Simulation summary

1. wurtzite GaN [P63mc, #186]: PET-OMat-S (machine-learned potential) volume per atom 11.8 Å^3/atom; vs lab value: volume 11.52 Å³/atom (diffraction)
2. beta-CoAl: PBEsol (remark: without LO-TO splitting) highest-frequency Γ mode without LO–TO splitting 340 1/cm
3. SrCaO2 [R-3m], at 4 GPa: PBEsol volume per atom 14.7 Å^3/atom
4. HfTi2SiO8 [Pmm2]: GW (G0W0@PBE) calculated energy gap 3.67 eV
5. CoNiAu2Sn4 [P2/m, #10], biaxial ε_∥ = +2%, (100) plane: r2SCAN DOS within ~0.2 eV of E_F 0.472 states/eV per atom, E(ε) − E(0) 8.748 meV/atom, mean in-plane normal stress in the tension-positive convention 3.630 GPa
6. MoCoSi [F-43m], -2% biaxial strain in the (001) plane: PBEsol net magnetic moment μ 0.16 μB/atom
7. ordered Ga0.5Al0.5Sb [Pmc21, #26], [100]–[010] shear strain: +1.8%: PBE (remark: without LO-TO splitting) highest-frequency Γ mode without LO–TO splitting 309 1/cm
8. NaTlTe2 [I-4m2, #119]: PET-MAD-S 1.6 (machine-learned potential) formation energy from the elements -0.39 eV/atom
9. ordered Sn0.5Ge0.5Te [Cm, #8], [001]–[010] shear strain: +1.2%: HSE06 calculated energy gap 0.45 eV
10. ReSSe, 2D form, in the unit cell of WSSe: WC DOS within ~0.2 eV of E_F 1.287 states/eV per atom, largest local spin magnetic moment μ_spin 0.002 μB
11. BaSrV2O6 [P-6m2, #187], AFM, alternating (0001) planes: PBEsol (remark: doubtful: the cell may not be fully relaxed) DOS within ~0.2 eV of E_F 0.450 states/eV per atom, total energy referenced to the ferromagnetically initialised calculation -2.48 meV per V atom
12. rhombohedral CsPbF3: PBEsol volume per atom 21.8 Å^3/atom; vs lab value: volume 21.84 Å³/atom (diffraction)